Computed values

[HISS] phi-AgIn₂ in I4/mcm, +1.5% strain applied along the [001] axis: DOS within ~0.2 eV of EF = 0.326 states/eV per atom
[MACE-MPA-0 (machine-learned potential)] Ta₂SnO₆ (tantalum tin oxide) in C2/m, -2.4% biaxial strain in (001), no Poisson relaxation: ΔE vs. the undeformed cell = 15.52 meV atom⁻¹, mean biaxial stress (tension positive) = -7.173 GPa
[MACE-MPA-0 (machine-learned potential)] CaZnSi (calcium zinc silicide) in P6̄m2: Hill-averaged shear modulus GH = 37.08 GPa, modulus of elasticity (Hill average) = 90.48 GPa, elastic constant C11 = 137.2 GPa, elastic constant C12 = 34.84 GPa, elastic constant C13 = 27.86 GPa, elastic constant C33 = 63.74 GPa
[PBEsol] In2Bi3Sb in P-6m2 (remark: doubtful: the k-mesh, or the interpolation on it, may be too coarse): DOS within ~0.2 eV of EF = 0.557 states/eV per atom
[PBEsol] La-Ce-Ni-Bi compound LaCeNi₂Bi₂ in P4̄m2 (remark: doubtful): DOS within ~0.2 eV of EF = 1.377 states/eV per atom
[PBEsol+U] UCu2P2O10 in C2/m: calculated minimum direct energy gap = 1.839 eV
[PBEsol] Cu2Pb3Se3Te2 in R-3m: mean atomic volume = 24.4 Å³/atom
[r2SCAN] MgLaLuO4 in Aem2, at 4 GPa: longest center-to-vertex distance in the Mg coordination polyhedron = 2.053 Å, volume change = -2.692 %
[HSE06] Ag₂CoSnS₄ (silver cobalt tin sulfide) in I4̄, +0.5% (001) biaxial strain: net magnetization = 0.00 μB/atom
[HSE06] Ba₂HfGeO₆ in P4/mmm: E_form = -2.90 eV/atom
[r2SCAN] Na4GaBr5 in C2/m: E_form = -1.64 eV/atom
[LDA] K₂PdH₃Cl in Amm2: lowest photon energy hν with α ≥ 10 μm⁻¹ = 2.279 eV, reflectance R at λ = 589 nm = 19.26 %, RI at 589 nm = 2.559, optical extinction coefficient at a wavelength of 589 nm = 0.109, RI at 193 nm = 1.524, optical extinction coefficient at a wavelength of 193 nm = 0.724
[PBEsol] Yb-Fe-In compound YbFeIn₅ in P4/mmm (remark: not the ground state; 4f moments left out): net magnetization = 0.21 μB/atom
[LDA (VWN)] Co-Pd compound CoPd₅ in Cmmm, pressure: 2.5 GPa: net magnetization = 0.62 μB/atom
[r²SCAN+D3(BJ)-ATM] C₄H₁₂F₄O₂Se₂Sn₂ in P1̄, pressure: 8 GPa: mean atomic volume = 9.0 Å³/atom
[PBEsol] Mn-Fe-Co compound Mn₃FeCo₁₂ in Im3̄m, using the Mn₃FeIr₁₂ cell parameters (remark: doubtful): DOS within ~0.4 eV of EF = 1.529 states/eV per atom, maximum site-projected spin moment = 3.341 μB
[r2SCAN] Mo-Ir-Co-Ni compound MoIrCo₃Ni₃ in P4̄m2: net magnetization = 0.87 μB/atom
[HSE06] ZnCN2 in R-3m, -1% uniaxial strain along [1-100]: calculated bandgap energy = 3.32 eV [experiment: unstrained ZnCN2 (I-42d): band gap = 4.32 eV (indirect gap)]
[MACE-MPA-0 (machine-learned potential)] InGaB₂N₄ in P3m1: lowest ω_opt(Γ) (< 0 if imaginary) = 64.49 cm^-1
[r2SCAN] SrPdNiSi₅ (strontium palladium nickel silicide) in Imm2: DOS within ~0.2 eV of EF = 0.281 states/eV per atom
[CAM-B3LYP] Pb₃Hg₅S₈ (lead mercury sulfide) in P3m1: calculated minimum direct energy gap = 3.476 eV
[PBEsol+DMFT] NiGaSe₂ (nickel gallium selenide) in P4̄m2, pressure: 3 GPa: largest long-lived d-shell local moment in the paramagnetic state = 0.872 μB, largest instantaneous d-shell moment m_inst = 1.033 μB
[PBEsol] Al₂GaPAs₂ in Imm2: lowest ω_opt(Γ) (< 0 if imaginary) = 90.53 cm^-1, mean electronic dielectric constant ε∞ = 10.10, polarization-averaged long-wavelength refractive index = 3.179
[LAK] Mg-Li compound Mg₇Li in P6̄m2: mean atomic volume = 21.9 Å³/atom